DFT results

| formula | space group | system | theory | remark | mean atomic volume [Å³/atom] | measured |
|---|---|---|---|---|---|---|
| AlB3N4 | P-43m | +1.5% uniaxial strain along [111] | GFN1-xTB (tight binding) | - | 7.3 | - |
| PtRuCuAl | P42/mmc | - | r²SCAN | doubtful | 13.3 | - |
| Hg3SSe2 | Cmc21 | - | PET-OMat-S+D3(BJ) (machine-learned potential) | - | 28.3 | - |
| tetragonal PtAgCu<sub>2</sub> | I4/mmm | - | PET-MAD-S 1.6 (machine-learned potential) | - | 13.9 | - |
| rhombohedral LaAgNiZn | R3m | - | r²SCAN | - | 20.3 | - |
| cubic ordered Hf<sub>0.5</sub>Zr<sub>0.5</sub>Ni<sub>2</sub> | F-43m | - | vdW-DF | - | 14.5 | - |
| orthorhombic Pb<sub>4</sub>SnS<sub>3</sub>Se<sub>2</sub> | Imm2 | - | HSE | - | 27.3 | - |
| rhombohedral arsenic(III) telluride | - | +1.6% biaxial strain in the (0001) plane | rVV10 | - | 29.9 | unstrained As2Te3 (C2/m): volume 28.25 Å³/atom (diffraction) |